Simulation summary

Q: What does DFT-r2SCAN give for BeSc<sub>2</sub>S<sub>4</sub> (space group P-3m1, No. 164)?
A: The average volume per atom is 19 Å³/atom.

Q: What does DFT-r2SCAN give for CaGa<sub>2</sub>Te<sub>4</sub> (space group I422, No. 97) (remark: without LO-TO splitting)?
A: The highest optical phonon frequency at Γ is 236 cm⁻¹.

Task: estimate the DFT-r2SCAN result for Na<sub>2</sub>Li<sub>2</sub>Au (space group P4/nmm, No. 129).
Answer: solar absorptance of a flat surface 14 %, plasmonic quality factor −ε<sub>1</sub>/ε<sub>2</sub> at 555 nm 3.97, reflectivity at 555 nm 88 %, visible light transmission (VLT) at 10 nm film thickness 64 % and difference in reflectivity between polarization directions at a wavelength of 555 nm 3 points

In the lab, MgWO4 (P2/c) shows a density of 6.89 g/cm³.
Q: What does DFT-r2SCAN give for magnesium tungstate (space group P-1, No. 2)?
A: The ρ is 5.91 g/cm³, the ΔE vs. competing phases is 35 meV/atom and the atomization energy per atom is 6.13 eV per atom.

When ZnMoO4 (P2/c) is measured, the highest zone-centre phonon is 878 cm⁻¹ (powder, FT-Raman).
Q: What does DFT (LDA) give for monoclinic zinc molybdate (remark: without LO-TO splitting)?
A: The highest optical phonon frequency at Γ is 875 cm⁻¹.

Q: What does vdW-DF3-opt2 give for NbMoB<sub>4</sub> (space group P6/mmm, No. 191)?
A: The calculated band gap is 0.0 eV.

Task: estimate the a calculation of effective masses (r2SCAN on HSE06's structure, without spin-orbit coupling) result for Al2Ge2O7 (space group C2/m).
Answer: direction-averaged hole mass 5.50 m0, electron density-of-states effective mass 0.43 m0, smallest principal value of the conduction-band effective mass tensor 0.36 m0, effective electron mass m<sub>n</sub>* in the direction of largest mass 0.57 m0, vertical energy gap from the conduction band edge to the next band up 2.39 eV and hole density-of-states effective mass 10.38 m0

Task: estimate the DFT-r2SCAN result for Po2TeO6 (space group P-3m1).
Answer: formation energy from the elements -0.9 eV per atom

Experimentally, PbWO4 (I41/a) has a formation enthalpy of -1122 kJ/mol (298 K).
Task: estimate the DFT-HSE06 result for lead tungstate (space group Cc, No. 9).
Answer: formation energy from the elements -1.8 eV per atom

Task: estimate the r2SCAN+rVV10 result for barium germanate (space group P-1, No. 2).
Answer: average volume per atom 17 Å³/atom

Q: What does r2SCAN+rVV10 give for Ta<sub>2</sub>Si<sub>2</sub>N<sub>5</sub> (space group P-6m2, No. 187)?
A: The average volume per atom is 11 Å³/atom.

Task: estimate the r2SCAN, averaged at 300 K result for Sb<sub>2</sub>(AsO<sub>4</sub>)(PO<sub>4</sub>) (space group P2<sub>1</sub>/m, No. 11).
Answer: direction-averaged hole mass 1.07 m0

Task: estimate the DFT-r2SCAN result for Lu<sub>2</sub>ScNiC<sub>4</sub> (space group Immm, No. 71).
Answer: magnetic moment 0.0 μB/atom

Q: What does DFT-r2SCAN give for LiCuCl<sub>2</sub> (space group R-3m, No. 166)?
A: The magnetic moment is 0.0 μB/atom.

Task: estimate the DFT (LDA) result for CaAg5P (space group P4/nmm) (compare: mixture).
Answer: calculated E<sub>g</sub> (LDA) 0.00 eV

Q: What does DFT-r2SCAN give for Ba3In2N4 (space group C2/c) (remark: without LO-TO splitting)?
A: The highest optical phonon frequency at Γ is 542 cm⁻¹.